Simulation summary

Calculations on orthorhombic Bi2Se3 with r²SCAN+rVV10 yield an atomic volume of 30.2 Å³ per atom. Measurements on it find a volume of 28.11 Å³/atom (diffraction).
With r2SCAN, we obtain for the intermetallic NiBe3(213) surface [I4/mmm] (without spin polarization) a surface formation energy of 2.44 J/m².
Calculations on Gd2Mn2O7 [Fd-3m] with r2SCAN yield an atomic volume of 11.3 Å³ per atom.
Calculations on the barium tin telluride BaSnTe2 [R-3m] with r²SCAN+rVV10 yield a net magnetic moment μ of 0.00 μB/atom.
With r2SCAN, we obtain for Ce2IrAg [P21/m] (remark: the magnetic order is undecided) a largest atomic magnetic moment of 0.92 Bohr magnetons, a μ_0M_s of 0.23 T, a magnitude of the spin polarisation P at the Fermi energy of 57 % and a ferromagnetic stabilization energy relative to the lowest competing magnetic order of 1 meV per magnetic atom.
With r2SCAN, we obtain for a (001) slab of lanthanum vanadium nitride La3V2N6 [I4/mmm] a vacuum work function of 1.84 eV.
With HSE06, we obtain for the rubidium calcium mercury fluoride Rb2CaHgF6 [R3] a calculated minimum vertical gap between the valence and conduction bands of 5.25 eV and a calculated band gap including spin-orbit coupling of 5.10 eV.
Calculations on BaCaTe2 [P-3m1] with r²SCAN+rVV10 yield a density of 4.81 g/cm³, a decomposition energy (negative if stable) of 31 meV/atom and a cohesive energy per atom of 4.35 eV/atom.
Calculations on intermetallic Fe2TcTl [I4/mmm] with r2SCAN yield a bulk modulus of 128 GPa.
With r2SCAN, we obtain for the nickel copper antimonide NiCuSb2 [Pnnm] a modulus of elasticity in shear of 43 GPa and a modulus of elasticity of 113 GPa.
Calculations on TaIr3PtAu [C2/m] with r2SCAN yield a density of 20.73 g/cm³, a decomposition energy (negative if stable) of 92 meV/atom, a cohesive energy per atom of 6.83 eV/atom and a D(EF) of 0.55 per eV per atom.
With r2SCAN, we obtain for intermetallic MgNi10Pt17Ag8 [P-3m1] a heat of formation of -0.12 eV/atom.
Calculations on Cu6Cd5ZnAl6S18 [Cm] (no spin) with r²SCANh yield a heat of formation of -0.94 eV/atom.
Calculations on the manganese scandium oxide Mn5Sc2O8 [Cmmm] with HSE06 yield a calculated Eg of 3.79 eV.
With PBEsol, we obtain for the intermetallic SrPtSn(20-21) surface [P-62m] a surface formation energy of 0.86 J/m².
With r²SCAN+U+rVV10, we obtain for pyrochroite Mn(OH)2 [P-3m1] an atomic volume of 8.8 Å³ per atom. Measurements on it find a volume of 8.20 Å³/atom (300 K, diffraction).
Calculations on the lead vanadium oxide Pb3V2O9 [P21/m] with r²SCAN+U yield a bulk modulus of 58 GPa.
With HSE06 with spin-orbit coupling where it matters, at 300 K, we obtain for the magnesium zinc oxide Mg4Zn3O7 [Cmmm] (carriers: electrons) a density of states effective mass for electrons mde with the HSE06 hybrid functional of 0.29 m₀.
Calculations on Ba12SrO6(O2)7 [I4mm] with r2SCAN yield a heat of formation of -2.33 eV/atom.
With r2SCAN, we obtain for Mg4Cd4Zn7GeSe16 [C2] a heat of formation of -0.90 eV/atom.
Calculations on the mercury iridium sulfide HgIr2S4 [Fd-3m] with HSE06 yield a calculated minimum vertical gap between the valence and conduction bands of 2.02 eV and a calculated band gap including spin-orbit coupling of 1.85 eV.
With r2SCAN, we obtain for the (010) surface of CrB-type HfAl [Cmcm] a vacuum work function of 4.67 eV.
Calculations on SrSiN2 [P21/c] with PBEsol ΔSCF, scaled to measurement yield an energy of the first 4f→5d absorption band of Ce³⁺ of 3.16 eV and a Ce³⁺ 5d → 4f emission band position of 2.59 eV.
Calculations on the (20-25) surface of Zr2Fe3Pd [R-3m] with r2SCAN yield a vacuum work function of 3.81 eV.
With r2SCAN, we obtain for the (001) surface of Co3Ni2Ga [C2/m] a surface formation energy of 1.66 J/m².
With r2SCAN, we obtain for Zr8B6N4Te [P-6m2] an atomic volume of 12.2 Å³ per atom.
With r²SCAN+rVV10, we obtain for the scandium indium telluride Sc2InTe4 [Cmcm] a density of 5.77 g/cm³, a decomposition energy (negative if stable) of 85 meV/atom, a cohesive energy per atom of 4.06 eV/atom and a D(EF) of 0.19 per eV per atom.
With r2SCAN, we obtain for the indium aluminum chloride InAl2Cl7 [C2] a heat of formation of -1.64 eV/atom.
With r2SCAN, we obtain for the KNaB2Te2O10(100) surface [Pna21] a VBM depth below vacuum of 6.20 eV.
Calculations on PtSnTe [Pca21] with r²SCAN+rVV10 yield a modulus of elasticity in shear of 62 GPa and a modulus of elasticity of 157 GPa.
Calculations on Zr8Tl5C6 [P2/m] with r2SCAN yield a heat of formation of -0.67 eV/atom.
Calculations on the magnesium tin oxide Mg2Sn3O8 [P63mc] with HSE06 yield a calculated minimum vertical gap between the valence and conduction bands of 3.96 eV and a calculated band gap including spin-orbit coupling of 3.96 eV.